First-principles data

MgGa2GeN4 [#82] by DFT-PBEsol => computed bandgap energy 1.96 eV
PtAg2 [#164] by DFT-PBEsol => computed bandgap energy 0.00 eV
MgHg2Te3 [#119] by HSE06@PBE => computed bandgap energy 0.91 eV
RbN3 [#123], +3% equibiaxial strain in (100) by DFT-r2SCAN => computed bandgap energy 4.13 eV
zinc blende AlAs [#216], +1.6% equibiaxial strain in (111), other strain components zero by GW (G0W0 from PBE) => computed bandgap energy 1.97 eV; vs expt.: unstrained AlAs (F-43m): band gap 2.16 eV (298 K)
rock salt LiCl [#225] by GW (G0W0 from LDA) => computed bandgap energy 9.26 eV; vs expt.: band gap 9.5 eV (rock-salt, approximate)
NaHF2 [#166] by DFT-PBE => computed bandgap energy 6.77 eV
ceria (CeO2) [#225], pressurized to 6 GPa by DFT-HSE06 => computed bandgap energy 3.73 eV; vs expt.: CeO2 (fluorite, Fm-3m) at ambient pressure: band gap 3.2 eV (single crystal, UV-visible absorption)
ordered Sc0.5Al0.5N [#115], -1.6% equibiaxial strain in (001) by PBE0 => computed bandgap energy 4.20 eV
Mg2Sb [#225] by DFT-PBEsol => computed bandgap energy 0.00 eV
Cu2Al3 [#164], +2% equibiaxial strain in (0001) by DFT-PBEsol => computed bandgap energy 0.00 eV
rock salt LiI by vdW-DF-cx => computed bandgap energy 4.38 eV; vs expt.: band gap 6.0 eV
zinc-blende BeSe [F-43m], -0.75% biaxial strain in the (001) plane by HSE06@PBE => computed bandgap energy 3.36 eV; vs expt.: unstrained BeSe (F-43m): band gap 4.0 eV
IrAu [#221] by DFT-r2SCAN => computed bandgap energy 0.00 eV
K2NiF4-type Sr2TiO4, -1% equibiaxial strain in (001) by DFT-PBEsol => computed bandgap energy 2.04 eV; vs expt.: unstrained Sr2TiO4 (I4/mmm): band gap 3.52 eV (powder, 295 K, diffuse reflectance)
half-Heusler LuPtSb [#216] by DFT-PBEsol => computed bandgap energy 0.00 eV